crystal; space group; functional; result; measured
CN; #58; r2SCAN; "optical permittivity ε_opt 5.05; phonon contribution to the static permittivity 1.46; refr. index 2.25; double refraction 0.143; below-bandgap Fresnel reflectance 0.148; electronic contribution to the polarizability 1.69 Å³ per formula unit"; CN (Pbca): refractive index 1.462 (film, at 670 nm, 100 K, two-laser interferometry)
ZnNiP4O12; C2/c; r2SCAN+U and HSE06; "optical permittivity ε_opt 2.67; phonon contribution to the static permittivity 3.47; refr. index 1.63; double refraction 0.018; below-bandgap Fresnel reflectance 0.058; electronic contribution to the polarizability 17.9 Å³ per formula unit"; -
Fe3Si2O8; P21/c; HSE06; "optical permittivity ε_opt 3.89; refr. index 1.97; double refraction 0.038; below-bandgap Fresnel reflectance 0.107; electronic contribution to the polarizability 16.8 Å³ per formula unit"; -
ilmenite NaBiO3; #148; HSE06; "optical permittivity ε_opt 3.77; refr. index 1.94; double refraction 0.350; below-bandgap Fresnel reflectance 0.103; electronic contribution to the polarizability 8.21 Å³ per formula unit"; -
K3Cu(CN)4; #161; r2SCAN; "optical permittivity ε_opt 2.49; phonon contribution to the static permittivity 3.47; refr. index 1.58; double refraction 0.009; below-bandgap Fresnel reflectance 0.050; electronic contribution to the polarizability 18.1 Å³ per formula unit"; refractive index 1.5215 (at 589 nm, 298 K)
HfNCl; #166; r2SCAN and r2SCAN+rVV10; "optical permittivity ε_opt 4.85; phonon contribution to the static permittivity 5.52; refr. index 2.20; double refraction 0.335; below-bandgap Fresnel reflectance 0.141; electronic contribution to the polarizability 6.81 Å³ per formula unit"; -
In2CrTeO8; Cmmm; HSE06; "optical permittivity ε_opt 4.75; refr. index 2.18; double refraction 0.410; below-bandgap Fresnel reflectance 0.138; electronic contribution to the polarizability 18.7 Å³ per formula unit"; -
PtAu2F8; #2; HSE06; "optical permittivity ε_opt 4.28; refr. index 2.07; double refraction 0.732; below-bandgap Fresnel reflectance 0.121; electronic contribution to the polarizability 18.9 Å³ per formula unit"; -